RbCuF₆ (rubidium copper fluoride) (R3̄), at the lattice parameters of CsCuF₆ / HSE (remark: doubtful: two programs disagree under PBEsol) / calculated band gap: 2.82 eV
germanium dioxide (P2₁/c) / rev-vdW-DF2 / calculated band gap: 3.18 eV; vs experimental value: GeO2 (rutile, P42/mnm): band gap = 4.68 eV (10 K, optical absorption)
WHfTe₄ (tungsten hafnium telluride) (Cm), at the lattice parameters of WVTe₄ / HSE03 / calculated band gap: 0.00 eV
LaNi₄Si (lanthanum nickel silicide) (Cmmm) / r²SCAN / calculated band gap: 0.00 eV
Ti2CoZn (P4/mmm) / rMS-RPBEl / calculated band gap: 0.00 eV
Co₂B₃ (cobalt boride) (P6₃/mmc) / HSE03 / calculated band gap: 0.00 eV
intermetallic MgTiCdGa (Pmmm) / LAK / calculated band gap: 0.00 eV
Hf₂CS MAX phase, -2% isotropic strain within the (0001) plane / GGA-PBEsol / calculated band gap: 0.00 eV
Sn₃PbTe₄ (tin lead telluride) (Pm3̄m), pressurized to 3 GPa / MS1 / calculated band gap: 0.00 eV
intermetallic Ni₂Pd₄Cu₃In₃ (P3m1), pressurized to 6 GPa / r²SCAN / calculated band gap: 0.00 eV
intermetallic NbWCoCu (Pmm2) / HSE / calculated band gap: 0.00 eV
copper(I) tetracyanoborate (P4̄3m), +2% isotropic strain within the (110) plane / B3LYP (remark: doubtful: the step to a band edge, which was taken from another method's bands, may not hold here) / calculated band gap: 5.05 eV
intermetallic Ti₂Cu₃ (P4/nmm) / MS-PBEl / calculated band gap: 0.00 eV
V4Mn (R-3m) / GGA-PBEsol / calculated band gap: 0.00 eV
Tl₂SCl₄Br₂ (I4/mmm), at the lattice parameters of Cs₂SCl₄Br₂ / HSE / calculated band gap: 2.75 eV
tetragonal barium tungstate, initialized in the C2/c phase / r2SCAN50 (remark: doubtful: a label or description may not fit the structure that was computed) / calculated band gap: 9.51 eV
Hf5Pt3 (P-4m2) / HSE / calculated band gap: 0.00 eV
Rb3FeO4 (I4/mmm), on the lattice of K3FeO4 / LDA / calculated band gap: 0.00 eV
chalcopyrite CdGeP2 (I-42d) / DD-r2SCANH / calculated band gap: 1.63 eV; vs experimental value: band gap = 1.8 eV
intermetallic Ti₄Mo (I4/m), [100] axis strained uniaxially by +1.5% / HSE / calculated band gap: 0.00 eV
cesium hexafluorosilicate (Fm3̄m) / GW (G0W0@PBEsol) / calculated band gap: 10.75 eV
Pb₅Ge₃O₈ (I4mm) / revPBE0 / calculated band gap: 2.33 eV
CsBe4Sb3 (P4/mmm), on the lattice of CsBe4As3 / HSE / calculated band gap: 0.00 eV
PdCs₂F₃Br (Amm2) / HSE12s / calculated band gap: 3.78 eV